Simulation summary

| formula | symmetry | case | method | remark | result | lab value |
|---|---|---|---|---|---|---|
| hexagonal Mg$_{3}$IrGa$_{3}$Ge$_{2}$ | P$\bar{6}$2m | - | MACE-MPA-0 (machine-learned potential) | - | V/N 18.1 Å³/atom | - |
| rhombohedral IrRhCoNi(11$\bar{2}$0) slab | R3m | film thickness 6.6 Å | hybrid DFT (HSE06) | - | magnetic moment per atom 0.97 μB/atom | - |
| monoclinic GeO$_{2}$(001) slab | C2/m | film thickness 19.6 Å | DFT (r2SCAN) | doubtful: the cell isn't fully relaxed | γ$_{surf}$ 0.71 J m⁻² | - |
| rhombohedral BaFe$_{2}$P$_{2}$O$_{8}$ | R$\bar{3}$ | - | PBEsol+DMFT | - | largest screened d-shell local moment in the paramagnetic phase 3.848 μ_B; max. d-shell μ$_{inst}$ 3.868 μ_B | - |
| monoclinic Cu$_{2}$RhSe$_{4}$(001) slab | P2/m | film thickness 5.7 Å | hybrid DFT (HSE06) | - | N(E) within ~0.2 eV of E$_{F}$ 0.416 states/eV per atom | - |
| BSe | - | C substitutional on B in a sheet, 1 out of 32 | hybrid DFT (HSE06) | doubtful: it includes the strain energy of another functional's geometry | substitution energy E$_{sub}$ 3.74 eV | - |
| tetragonal RuPdGa$_{2}$ | P4/mmm | - | PET-MAD-S 1.6 (machine-learned potential) | - | formation energy -0.54 eV atom⁻¹ | - |
| tetragonal Ti$_{4}$IrRh(101) slab | P4/mmm | film thickness 5.8 Å | DFT (LDA) | doubtful: it includes the strain energy of another functional's geometry | γ$_{surf}$ 2.67 J m⁻² | - |
| Nb2Mo3Si10 | Fmmm | - | DFT (PBEsol) | - | lowest Γ-point phonon frequency excluding acoustic modes (imaginary reported as negative) 111.5 cm^-1 | - |
| rhombohedral ordered Sn$_{0.25}$Ge$_{0.75}$Se$_{0.75}$Te$_{0.25}$(11$\bar{2}$0) slab | R3m | film thickness 10.1 Å | BEEF-vdW | - | E$_{vac}$ − E$_{CBM}$ 4.28 eV | - |
| orthorhombic Ba$_{2}$CdSb$_{2}$(100) slab | Cmc2$_{1}$ | film thickness 9.7 Å | r²SCAN+SOC | doubtful: it includes the strain energy of another functional's geometry | γ$_{surf}$ 0.67 J m⁻² | - |
| Ni$_{4}$S | - | (001)-oriented slab, film thickness ~10 Å | DFT (r2SCAN) | - | vacuum work function 4.44 eV | - |
| half-Heusler TiPtGe | F$\bar{4}$3m | Lu substitutional on Pt, with 25% lutetium | BLYP | doubtful: the moment doesn't fit the electron count, so bands are partly filled on this k-mesh | calculated widest band gap in the vicinity of the Fermi level 0.390 eV; calculated energy of the lowest unoccupied state relative to the highest occupied state 0.000 eV | - |
| rhombohedral ordered In$_{0.8}$Ga$_{0.2}$N | R3m | - | r²SCAN+D3(BJ)-ATM | - | calculated energy of the lowest unoccupied state relative to the highest occupied state 0.104 eV | - |
| monoclinic MgY$_{2}$Te$_{4}$(110) slab | C2/m | film thickness 12.2 Å | BEEF-vdW | - | ionization energy 5.46 eV | - |
| Ta4FeCo | I422 | neutral Ta-on-Fe antisite, 24-atom cell, from the pure elements | MACE-MPA-0 (machine-learned potential) | - | defect formation enthalpy ΔH$_{f}$ 2.28 eV | - |
| hexagonal TiNbGaC | P$\bar{6}$m2 | neutral native C interstitial, 32-atom supercell | DFT (PBEsol) | - | N(E) within ~0.4 eV of E$_{F}$ 0.339 states/eV per atom | - |
| Ag4Al3 | R-3m | (11-20) surface, 4.3 Å film | PET-OMat-S (machine-learned potential) | - | γ$_{surf}$ 0.90 J m⁻² | - |
| monoclinic CoAgCu(001) slab | C2/m | film thickness 13.5 Å | DFT (PBEsol) | - | vacuum work function 4.30 eV | - |
| hexagonal Sc$_{6}$MnBi$_{2}$ | P$\bar{6}$2m | Si substitutional on Bi, with 25% silicon | DFT (r2SCAN) | - | lattice parameter a 7.596 Å; c-axis lattice parameter 4.133 Å; average bond length at the dopant site (9 nearest neighbors) 2.951 Å; ΔV/V (per-atom volumes) 0.429 % | - |
| YSc3Ge8 | C222 | - | vdW-DF2 | - | calculated E$_{gap}$ 0.00 eV | - |
| triclinic ordered Y$_{2}$Mg$_{3}$Si$_{1.5}$Ge$_{0.5}$ | P1 | - | hybrid DFT (HSE06) | doubtful: it includes the strain energy of another functional's geometry | excess enthalpy over a mechanical mixture of C2/m Y$_{2}$Mg$_{3}$Si$_{2}$ and C2/m Y$_{2}$Mg$_{3}$Ge$_{2}$ 1.302 meV atom⁻¹ | - |
| cubic Fe$_{5}$Al$_{8}$ | I$\bar{4}$3m | In substitutional on Al (11-fold site), 1 out of 16 | DFT (PBEsol) | - | N(E) within ~0.4 eV of E$_{F}$ 0.543 states/eV per atom; electron spin polarization in an energy window around E$_{F}$ -50.03 %; M$_{tot}$ per cell 15.09 μ_B; largest local spin magnetic moment μ$_{spin}$ 1.938 μ_B | - |
| tetragonal RaPo$_{3}$ | P4/mbm | Sb substitutional on Po (6-fold site), 1 out of 24 | r²SCAN+D3(BJ) | doubtful: it includes the strain energy of another functional's geometry | substitution energy E$_{sub}$ 1.03 eV | - |
| tetragonal Mg$_{4}$Sc$_{5}$Rh(101) slab | P4/mmm | film thickness 9.6 Å | PET-OMAD-S (machine-learned potential) | - | γ$_{surf}$ 1.17 J m⁻² | - |
| WReSe2S2 | - | sheet | SCAN | - | N(E) within ~0.4 eV of E$_{F}$ 0.386 states/eV per atom | - |
| tetragonal CuTi$_{4}$InSe$_{8}$ | I$\bar{4}$m2 | neutral Se-site vacancy (next to 1 In and 3 Ti), 28-atom supercell | BLYP | - | N(E) within ~0.4 eV of E$_{F}$ 0.557 states/eV per atom; electron spin polarization in an energy window around E$_{F}$ 54.46 %; M$_{tot}$ per cell 7.194 μ_B; largest local spin magnetic moment μ$_{spin}$ 0.887 μ_B | - |
| hexagonal GaTe | P63/mmc | Au substituting for Ga, 1 in 16 | HSE06+D3(BJ) | - | calculated widest band gap in the vicinity of the Fermi level 0.304 eV; calculated energy of the lowest unoccupied state relative to the highest occupied state 0.304 eV | GaTe (P63/mmc): smallest direct gap = 1.45 eV (film, optical transmission) |
| Cu2CrSe4 | P-42m | Ga substituting for Cr, 1 in 4 | hybrid DFT (HSE06) | - | calculated widest band gap in the vicinity of the Fermi level 0.739 eV; calculated energy of the lowest unoccupied state relative to the highest occupied state 0.000 eV | - |
| rhombohedral FeRh$_{4}$Si$_{2}$(10$\bar{1}$1) slab | R$\bar{3}$m | film thickness 6.9 Å | DFT (r2SCAN) | - | N(E) within ~0.2 eV of E$_{F}$ 0.423 states/eV per atom; electron spin polarization in an energy window around E$_{F}$ -10.36 %; largest local spin magnetic moment μ$_{spin}$ 3.345 μ_B | - |
| TaAu$_{5}$ | - | (10$\bar{1}$0)-oriented slab, film thickness ca. 13 Å, Miller–Bravais indices {11-20} in the hexagonal parent, Hg substitution at the outermost Au positions | rMS-RPBEl | - | N(E) within ~0.2 eV of E$_{F}$ 0.526 states/eV per atom | - |
| Ge5Si2C9 | Pm | neutral C vacancy (site 1 of 9), 32-atom cell, from the pure elements | DFT (PBEsol) | - | defect formation enthalpy ΔH$_{f}$ 0.38 eV | - |